[HSE] ordered Ba₀.₅Ca₀.₅HfO₃ (Imm2), substitutional Cl impurity at the O site (Cl_O) (site 2 of 3), sublattice concentration 1/18: computed widest gap near the Fermi level = 5.385 eV, computed gap between filled and empty levels = 0.000 eV
[PBEsol+U] MnGa₂Se₄ (I4̄): largest spin moment on one atom = 4.525 μB [measured: ordered moment = 4.8 μB (for Mn, neutron powder diffraction at 4.2 and 3 K)]
[SG4] Sc4Rh8Zn2InGe (C2/m): density of states within about 0.4 eV of the Fermi level = 0.273 states/eV per atom
[GGA-PBEsol] geikielite (MgTiO3) (R-3), Au substituting for Ti, 1 in 14: net spin moment of the cell = 1 μB, largest spin moment on one atom = 0.386 μB
[rVV10] GdTe₃ (Cmcm), freestanding sheet, number of layers: 1: largest spin moment on one atom = 6.981 μB
[r²SCAN] Zn5Hg3Se4Te4 (Cm): formation energy = -0.47 eV per atom
[r²SCAN] AgNiO2 (C2/c), (001) surface, 7.4 Å film: ionization potential = 5.23 eV
[vdW-DF2] CrGaS₃ (Cmc2₁): computed band gap = 1.07 eV
[PBEsol+DMFT] Sc₂Pt₉Bi (P4/mmm), substitutional Pd impurity at the Pt site (Pd_Pt) (site 3 of 4), sublattice concentration 1/18: largest lasting moment of a d shell in the paramagnet = 0.031 μB, largest instantaneous moment of a d shell = 0.769 μB
[optB88-vdW] Zr3Co4Ge2Si2 (Immm), neutral Zr vacancy (12-fold site), 33-atom cell: density of states within about 0.4 eV of the Fermi level = 0.797 states/eV per atom
[HSE] Mg₂Pb₃S₃Se₂ (Cm), neutral S monovacancy (V_S) (site 1 of 3), calculated in a cell of 30 atoms: computed widest gap near the Fermi level = 0.649 eV, computed gap between filled and empty levels = 0.649 eV
[SG4] Zr3Zn4In2 (C2/m), (010) surface, 8.8 Å film (remark: doubtful: it includes the strain energy of another functional's geometry): surface energy = 1.64 J/m²
[rev-vdW-DF2] Zr₃S₂Se₄, neutral Zr monovacancy (V_Zr) (next to 4 S and 2 Se) in a sheet, calculated in a cell of 27 atoms (remark: doubtful): electron affinity = 4.98 eV
[r²SCAN] In₅GaPSb₅ (Cm), neutral In monovacancy (V_In) (site 1 of 5), calculated in a cell of 36 atoms: mean outward shift of the defect site's first shell of neighbours = -0.365 Å, largest shift of a host atom = 0.547 Å
[LDA] Ca₅Mg (P4/mmm): volume = 36.9 Å³ per atom
[HSE] Ga₅Al₂P₇ (R3m), neutral P monovacancy (V_P) (site 3 of 7), calculated in a cell of 42 atoms (remark: doubtful): computed widest gap near the Fermi level = 0.890 eV, net spin moment of the cell = 1 μB, largest spin moment on one atom = 0.148 μB
[r²SCAN+rVV10] Ni₅AsTe₂ (I4/mmm), freestanding sheet, number of layers: 3 (remark: doubtful): cleavage energy = 0.45 J/m²
[r²SCAN] TiMoC (R3m): density of states within about 0.2 eV of the Fermi level = 0.704 states/eV per atom, mean Fermi velocity = 2.583 10⁵ m/s
[HISS] CaZnIn₄ (Cmcm), (110) facet, t_film = 8.6 Å (remark: doubtful: it includes the strain energy of another functional's geometry): surface energy = 0.58 J/m²
[r²SCAN] WMo₂Cr (P4/mmm), (110) facet, t_film = 8.7 Å: density of states within about 0.2 eV of the Fermi level = 0.898 states/eV per atom
[HSE] Sc₂ZrZn, slab model of the (110) surface, ca. 9 Å thick, in the ordered crystal's own setting, outermost Sc sites occupied by Y: density of states within about 0.2 eV of the Fermi level = 0.762 states/eV per atom
[r²SCAN] Zr₃RuZn₂ (P3̄m1): lattice constant a = 4.653 Å, lattice constant c = 5.769 Å
[HSE] Au3SnSb2 (I4/mmm), (100) surface, 6.0 Å film: work function = 4.58 eV
[PET-OMat-S (machine-learned potential)] ZnGeCS (P3m1): volume = 15.6 Å³ per atom
[GGA-PBEsol] Ti₃Te (Pm3̄n), neutral Ti monovacancy (V_Ti), calculated in a cell of 32 atoms: density of states within about 0.4 eV of the Fermi level = 1.288 states/eV per atom
[r²SCAN] RuCrO₄ (Cmmm), (010) facet, t_film = 9.6 Å (remark: doubtful): work function = 6.01 eV
[v2-sregTM] TiIn₂ (Cmmm), (100) facet, t_film = 8.5 Å: work function = 4.32 eV
[r²SCAN+SOC] Ta3As (I-4), (100) surface, 12.9 Å film: work function = 3.69 eV
[HISS] Sc₂Co₃Al (R3̄m), substitutional Cd impurity at the Al site (Cd_Al), sublattice concentration 1/4: spin polarisation near the Fermi level = -1.25 %, net spin moment of the cell = 17.34 μB, largest spin moment on one atom = 1.967 μB
[LDA] tetragonal AgInSe₂, (110) facet, t_film = 8.6 Å (remark: doubtful: it includes the strain energy of another functional's geometry): surface energy = 0.43 J/m²
[HSE] FeCo₂Ni₂ (I4mm), (110) facet, t_film = 3.5 Å (remark: doubtful: it includes the strain energy of another functional's geometry): surface energy = 1.70 J/m²
[GGA-PBEsol] MnIr3Al2 (P-3m1), (10-10) surface, 11.0 Å film: mean distance to the nearest neighbour = 2.508 Å, distance between the film's outermost nuclei = 9.681 Å, shortest distance between two atoms = 2.397 Å